Computed values

Calculations on Rb2S3 in Cmc21 with r2SCAN+rVV10 yield a maximum thickness-extensional electromechanical coupling k_t² of 0.2 %, a largest d_33 over all crystal orientations of 4.4 pC/N, a piezoelectric coefficient e_33 along the direction of its maximum of 0.06 C/m², a highest e31,f of a substrate-clamped film of 0.20 C/m², a largest g_33 over all crystal orientations of 87.6 mV m/N and a largest ratio of the squared effective piezoelectric coefficient e31,f to the absolute permittivity of 0.8 GPa.
Calculations on cubic Cd₃BeTe₄ in P-43m, #215 with HSE06 hybrid DFT yield a computed E_g^dir of 2.10 eV.
With r2SCAN+rVV10, we obtain for Rb2Tl4O7 in P-31m a computed E_g^dir of 0.45 eV.
Calculations on SrSb in P-62m (temperature: 300) with Boltzmann equation in the hybrid HSE06 (remark: k-mesh untested) yield a mean phonon thermal conductivity at 300 K from Boltzmann transport with the HSE06 hybrid functional of 2.60 W m-1 K-1, a κ_L along the lowest-κ direction at 300 K (HSE06, BTE) of 2.57 W m-1 K-1 and a κ_ph anisotropy ratio (max/min, 300 K, HSE06-BTE) of 1.04.
With r2SCAN meta-GGA, we obtain for tetragonal Pd₈Te in I4/mmm, #139 an energy width of the hyperbolic regime of 0.00 eV, a chroma C* of 6, a L* of 86, an a* of 0.00, a b* color value (+ yellow, − blue) of 6 and a minimum ħω_p over polarizations of 4.23 eV.
Calculations on trigonal Li₃TbP₂ in P-3m1, #164 with r2SCAN meta-GGA yield a high-frequency dielectric constant ε_∞ (r2SCAN) of 10.27.
With r2SCAN+rVV10, we obtain for monoclinic CsAg(NO₃)₂ in C2/m, #12 a heat of formation of -0.74 eV atom⁻¹.
Calculations on rhombohedral Ag₆Cd in R-3, #148 with r2SCAN meta-GGA yield a computed energy gap of 0.00 eV.
With HSE06 hybrid DFT, we obtain for Tl2Hg3Te4 in C2/c a computed E_g^dir of 1.31 eV and a computed energy gap including spin-orbit interaction of 1.13 eV. Measurements on Tl2Hg3Te4 (C2/c) find an optical gap of 0.9 eV (at an unstated temperature).
Calculations on monoclinic SiSeS in P2₁/c, #14 with r2SCAN+rVV10 yield an a-axis lattice thermal conductivity at 300 K (r2SCAN, phonon BTE) of 1.26 W m-1 K-1, a phonon thermal conductivity along b at 300 K from r²SCAN Boltzmann transport calculations of 2.98 W m-1 K-1, a κ_L along c at 300 K (r2SCAN-BTE) of 6.03 W m-1 K-1, a Λ_50 at 300 K (phonon BTE, r2SCAN) of 21.6 nm, an isotopically pure average lattice thermal conductivity at 300 K (r2SCAN, BTE) of 3.39 W m-1 K-1 and a relative weight of four-phonon processes in the scattering of heat-conducting phonons at 300 K (r2SCAN Boltzmann transport) of 13.3 %.
Calculations on orthorhombic Au₃In₂Ga in Cmcm, #63 with r2SCAN meta-GGA yield a heat of formation of -0.25 eV atom⁻¹.
Calculations on tetragonal Ba₂Fe₂As₄O₁₁ in I4/mcm, #140 with r2SCAN+U yield a shear modulus of 35 GPa and an E of 88 GPa.